DFT results

GW (G₀W₀@PBE) run on Janus SnSSe (space group P3m1), -1% biaxial strain in the (0001) plane finished: calculated direct band gap = 2.013 eV
PBE run on O5Ta2 (space group I4/mmm), under 10 GPa finished: calculated direct band gap = 1.903 eV; vs expt.: O5Ta2 (Amm2) at ambient pressure: band gap 4.0 eV (powder, diffuse reflectance)